First-principles data

Y₃MoRu₄ intermetallic [P4/mmm, tetragonal] by DFT (r2SCAN) -> density of states within about 0.2 eV of the Fermi energy 0.557 states/eV per atom
lanthanum silver silicide (La₂AgSi) [Fm-3m, cubic] by r²SCAN+D3(BJ) -> density of states within about 0.2 eV of the Fermi energy 0.917 states/eV per atom, Fermi-surface average of vF 2.535 10⁵ m/s
Sr2Cr3As2O2 [I-4m2], at 4 GPa by hybrid DFT (HSE06) -> density of states within about 0.2 eV of the Fermi energy 0.199 states/eV per atom, spin polarisation of the electronic states near the Fermi level 4.87 %, maximum site-projected spin moment 3.644 μ_B [experiment: Sr2Cr3As2O2 (I4/mmm) at ambient pressure: ordered moment = 2.19 μB (for Cr, 4 K, neutron powder diffraction)]
SrMgGa₃ intermetallic [I-4m2, tetragonal] by HSE12 -> density of states within about 0.2 eV of the Fermi energy 0.207 states/eV per atom, shear modulus (VRH average) 40.93 GPa, modulus of elasticity (Hill average) 96.58 GPa, single-crystal elastic constant C11 90.95 GPa, single-crystal elastic constant C12 30.96 GPa, single-crystal elastic constant C13 24.55 GPa
SrLaAg₂Ga₂ intermetallic [P-3m1, trigonal], +2.4% strain applied along the [11-20] axis by DFT (PBEsol) -> density of states within about 0.2 eV of the Fermi energy 0.803 states/eV per atom, uniaxial stress σ (positive in tension) 1.615 GPa
CaAgIn₂ intermetallic [R3m, rhombohedral] by optB88-vdW -> density of states within about 0.2 eV of the Fermi energy 0.416 states/eV per atom, Fermi-surface average of vF 7.206 10⁵ m/s
C11b PdTi₂ by hybrid DFT (HSE06) -> density of states within about 0.2 eV of the Fermi energy 0.498 states/eV per atom, Fermi-surface average of vF 5.366 10⁵ m/s
BaNiGe [P4/nmm] by DFT (PBEsol) -> density of states within about 0.2 eV of the Fermi energy 0.779 states/eV per atom, shear modulus (VRH average) 13.42 GPa, modulus of elasticity (Hill average) 33.52 GPa, single-crystal elastic constant C11 75.44 GPa, single-crystal elastic constant C12 2.59 GPa, single-crystal elastic constant C13 12.12 GPa
BaCu₂ intermetallic [Fd-3m, cubic] by r²SCAN+rVV10 -> density of states within about 0.2 eV of the Fermi energy 0.340 states/eV per atom
CdHg2Mn2O5 [R3m], on the lattice of CdHg2Zn2O5 by DFT (PBEsol) -> density of states within about 0.2 eV of the Fermi energy 0.299 states/eV per atom, spin polarisation of the electronic states near the Fermi level 61.16 %, maximum site-projected spin moment 4.014 μ_B
Sr2Ir [Fm-3m] by rev-vdW-DF2 (remark: doubtful: the average over energy may be far from the value at the Fermi level itself, and can even change the other way) -> density of states within about 0.2 eV of the Fermi energy 0.889 states/eV per atom
Mg4Sc4ZnNi [Cmmm] by DFT (r2SCAN) -> density of states within about 0.2 eV of the Fermi energy 0.676 states/eV per atom